DFT results

- tetragonal Mg8Cd8Zn15SnTe32 (P-4, #81): HSEsol formation energy from the elements -0.64 eV/atom
- Sc3WRu4 (R-3m): r2SCAN meta-GGA formation energy from the elements -0.54 eV/atom
- Mn2GaO6 (Pbcn): r2SCAN meta-GGA formation energy from the elements -1.83 eV/atom
- tetragonal Bi2O2Se (I4/mmm, #139): r2SCAN+rVV10 formation energy from the elements -1.11 eV/atom; vs measured: formation enthalpy = -437.7 kJ/mol, or -0.9072 eV/atom (298 K, temperature dependence of measured decomposition pressure)
- tetragonal V8PtSi7As8 (P-4m2, #115): r2SCAN meta-GGA formation energy from the elements -0.44 eV/atom
- tetragonal NbNi4As2 (P42/mnm, #136): r2SCAN meta-GGA formation energy from the elements -0.34 eV/atom
- pyrochlore Ca2Os2O7: r2SCAN+U formation energy from the elements -1.98 eV/atom
- tetragonal Cu3Te4 (P-42m, #111): r2SCAN+rVV10 formation energy from the elements 0.02 eV/atom
- Ti8W2Os7Si2 (I4/mmm): r2SCAN meta-GGA formation energy from the elements -0.65 eV/atom
- trigonal SrLa2Al2TiO9 (P3c1, #158): r2SCAN meta-GGA formation energy from the elements -3.56 eV/atom
- Ba24AuZr5O36 (P1): r2SCAN0 formation energy from the elements -2.93 eV/atom
- trigonal MgCd2O3 (P-3m1, #164): r2SCAN meta-GGA formation energy from the elements -1.77 eV/atom
- RbSrMg2Sn2 (P4/nmm): r2SCAN+rVV10 formation energy from the elements -0.48 eV/atom
- GeS2 (P42/nmc): r2SCAN meta-GGA formation energy from the elements -0.36 eV/atom; vs measured: GeS2 (P21/c): formation enthalpy = -125 kJ/mol (at 298 K, by fluorine bomb calorimetry)
- LiInO2 (Pnma): r2SCAN+rVV10 formation energy from the elements -2.00 eV/atom
- HgCdSi2As4 (P2221): r2SCAN meta-GGA formation energy from the elements -0.12 eV/atom